{"compound": "tetragonal Fe₂NiRh", "space_group": "I4/mmm", "method": "r2SCAN meta-GGA", "Fermi-level DOS projected onto Fe 3d orbitals (per eV per Fe atom)": 0.94, "Fermi-level DOS projected onto Ni 3d orbitals (per eV per Ni atom)": 0.66, "Fermi-level DOS projected onto Rh 4d orbitals (per eV per Rh atom)": 0.28}
{"compound": "Ca2Pt4Ga3As", "space_group": "P-4m2", "method": "r2SCAN meta-GGA", "unscreened plasma frequency [eV]": 3.26, "√⟨v_F²⟩ [×10⁵ m/s]": 5.26, "electrical resistivity times electron MFP [×10⁻¹⁶ Ω m²]": 25.3, "plasma frequency along the direction where it is lowest [eV]": 1.76, "ω_p,max [eV]": 3.79, "electrical resistivity times electron mean free path (ρ·λ) for transport along the best axis [×10⁻¹⁶ Ω m²]": 18.5}
{"compound": "monoclinic Mo₂Pd₃Pt₄", "space_group": "C2/m", "method": "r2SCAN meta-GGA", "elastic modulus c11 [GPa]": 413, "elastic modulus c12 [GPa]": 216, "elastic modulus c13 [GPa]": 168, "elastic modulus c22 [GPa]": 368, "elastic modulus c23 [GPa]": 208, "elastic modulus c33 [GPa]": 383}
{"compound": "tetragonal Y₅SnSe₄", "space_group": "I4/m", "method": "r²SCAN+rVV10", "mean atomic volume [Å³ per atom]": 25.0}
{"compound": "triclinic MnN", "space_group": "P1̄", "method": "r2SCAN meta-GGA", "average electron effective mass [m_e]": 0.68}
{"compound": "monoclinic C₆N₄S₂Cl₂", "space_group": "P2₁/c", "method": "r²SCAN+rVV10", "zz component of the S electric-field-gradient tensor in its principal axis system [×10²¹ V/m²]": 18.5, "η of the EFG at S": 0.26, "magnitude of e²qQ/h at the S site [MHz]": 31.0, "position of the highest-frequency peak in the sulfur NQR spectrum [MHz]": 15.7, "zz component of the Cl electric-field-gradient tensor in its principal axis system [×10²¹ V/m²]": 37.0, "η of the EFG at Cl": 0.18}
{"compound": "monoclinic Ca₃Co₂O₆", "space_group": "C2/c", "method": "r²SCAN+U", "shear modulus [GPa]": 68.2, "Young's modulus [GPa]": 177, "Poisson's coefficient ν": 0.29, "crystal density [g/cm³]": 4.52, "incompressibility K [GPa]": 143, "universal anisotropy": 0.54, "observed": "Ca3Co2O6 (R-3c): bulk modulus = 154 GPa (powder, 295 K, synchrotron XRD in a diamond anvil cell to 32 GPa)"}
{"compound": "tetragonal NdB₂C₂", "space_group": "P4/mbm", "method": "r2SCAN meta-GGA", "Fermi-level DOS projected onto Nd 5d orbitals (per eV per Nd atom)": 0.54, "Fermi-level DOS projected onto B 2p orbitals (per eV per B atom)": 0.11, "Fermi-level DOS projected onto C 2p orbitals (per eV per C atom)": 0.065}
{"compound": "monoclinic HfAs₈O₁₈", "space_group": "C2/c", "method": "r2SCAN meta-GGA", "average QTAIM charge of Hf [e]": 2.85, "average QTAIM charge of As [e]": 2.39, "average QTAIM charge of O [e]": -1.22}
{"compound": "orthorhombic Ta₆NbMo₅", "space_group": "Cmmm", "method": "r2SCAN meta-GGA", "enthalpy of formation [eV/atom]": -0.16}
{"compound": "rhombohedral TlSnBr₃", "space_group": "R3c", "method": "r²SCAN with spin–orbit coupling", "valence-band spin-splitting energy [meV]": 43, "valence-band spin-splitting constant [eV Å]": 0.36, "SOC-induced conduction-band spin splitting [meV]": 17}
{"compound": "rhombohedral ScHfSb₂", "space_group": "R3̄m", "system": "121Sb Mössbauer spectrum", "method": "r2SCAN meta-GGA", "δ_IS (Sb, rel. to InSb) [mm/s]": 1.66, "nuclear quadrupole coupling constant of antimony [mm/s]": 0.22, "zz component of the Sb electric-field-gradient tensor in its principal axis system [×10²¹ V/m²]": -0.50, "η of the EFG at Sb": 0.00}
{"compound": "tetragonal La₂Ni₄Ga₃Sn", "space_group": "P4̄m2", "method": "r2SCAN meta-GGA", "distance between the nearest nickel and gallium atoms [Å]": 2.41, "distance between the nearest nickel and tin atoms [Å]": 2.55, "distance between the nearest lanthanum and nickel atoms [Å]": 3.16}
{"compound": "tetragonal Mg₁₄FeVO₁₆", "space_group": "P4/mmm", "method": "r²SCAN+U", "ratio of bulk to shear moduli (K/G)": 1.35, "speed of longitudinal sound waves [km/s]": 9.32, "transverse speed of sound [km/s]": 5.69, "average sound speed v_avg [km/s]": 6.29, "Debye temperature T_D [K]": 886, "minimum lattice thermal conductivity [W m-1 K-1]": 2.6}
{"compound": "rhombohedral AlB", "space_group": "R3m", "method": "r2SCAN meta-GGA", "compression modulus [GPa]": 138}
{"compound": "Rb3AuBr6", "space_group": "Immm", "method": "r²SCAN+rVV10", "distance between the nearest gold and bromine atoms [Å]": 2.45, "distance between the nearest rubidium and bromine atoms [Å]": 3.33}